CSi<sub>7</sub> (space group C2/m) ((001) biaxial strain, ε = +1.5%) was studied in WC, where its density of states within about 0.4 eV of the Fermi level equals 0.088 states/eV per atom. LaNdO<sub>3</sub> (space group P3m1) was studied in LDA, where its formation energy equals -3.7 eV/atom. rock-salt MgS (space group Fm-3m) was studied in r2SCAN+D3(BJ)-ATM (remark: without LO-TO splitting), where its highest zone-center phonon equals 247 cm-1. In experiments on MgS (Fm-3m), the highest zone-centre phonon is 240 cm⁻¹ (infrared spectroscopy). AgIn<sub>5</sub>Te<sub>3</sub> (space group P-62m) (lattice parameters set to Na<sub>5</sub>AgTe<sub>3</sub> values) was studied in r2SCAN, where its mean distance to the nearest neighbour equals 3.041 Å and its mean distance from the In site to its first shell of neighbours equals 3.412 Å. In5AlP4As2 (space group Cm) (+3% biaxial strain in the (001) plane, other dimensions held) was studied in PBE+D3(BJ), where its computed smallest direct gap equals 0.187 eV. Within MACE-MPA-0 (machine-learned potential), Heusler MnRh<sub>2</sub>Sn (space group Fm-3m) is found to have a bulk modulus of 184 GPa. HfO<sub>8</sub>Ta<sub>3</sub> (space group Immm) was studied in PBE, where its formation energy equals -2.8 eV/atom. Ag3LiS2 (space group Ibam) was studied in LDA, where its computed band gap equals 1.4 eV.